Calculated properties

Task: estimate the PBE0@PBE result for Ga2SeS in P-6m2, No. 187.
Answer: calculated smallest direct gap 2.724 eV

Task: estimate the r2SCAN+D3(BJ) result for C5H4N2O3Se2 in P-1, No. 2 (2 GPa).
Answer: volume 11 Å³/atom

Q: What does DFT-LDA give for C6H4Br2O2Se in Pc, No. 7 (2 GPa)?
A: The calculated smallest direct gap is 2.680 eV.

Q: What does GGA-PBEsol give for BaLa2MnS5 in I4/mcm, No. 140 (opposite spins on successive (101) layers)?
A: The volume is 23 Å³/atom.
Measurements on BaLa2MnS5 (I4/mcm) find a volume of 24.40 Å³/atom (diffraction).

Q: What does r2SCAN meta-GGA give for Ag2ZnSiTe4 in I-4, No. 82?
A: The mean electron mass is 0.11 m_e.

Q: What does TPSSh give for LiAgHgSnS3Te in Cm, No. 8?
A: The calculated band gap is 0.7 eV.

Q: What does DFT-LDA give for Mg4PtCu3 in P4/mmm, No. 123?
A: The density of states within about 0.2 eV of the Fermi level is 0.306 states/eV per atom.

Q: What does r2SCAN+SOC give for MgLa2CrO6 in R-3?
A: The net moment is 0.2 μB/atom.